crystal & symmetry & case & theory & remark & result & experiment \\
\hline
CsPbBr$_2$Cl & P4/mmm, #123 & biaxial ε$_∥$ = -1%, (110) plane & r2SCAN+rVV10 & - & computed bandgap energy 1.57 eV & unstrained CsPbBr2Cl (alloy, Pnma): band gap = 2.59 eV \\
zinc-blende AlAs & F-43m & +2.4% uniaxial strain along [001] & CHGNet 0.3.0 (machine-learned potential) & - & V/N 23.6 Å3/atom & unstrained AlAs (F-43m): volume = 22.67 Å³/atom (diffraction) \\
Sc$_2$O$_2$Se & I4/mmm, #139 & pressurized to 5 GPa & GGA-PBEsol & - & conduction-band effective mass 3.07 mₑ & - \\
CsRbNaScF6 & P42/mmc & - & PBE0 & doubtful: it includes the strain energy of another functional's geometry & energy per atom referenced to the F-43m atomic arrangement -1.053 meV per atom & - \\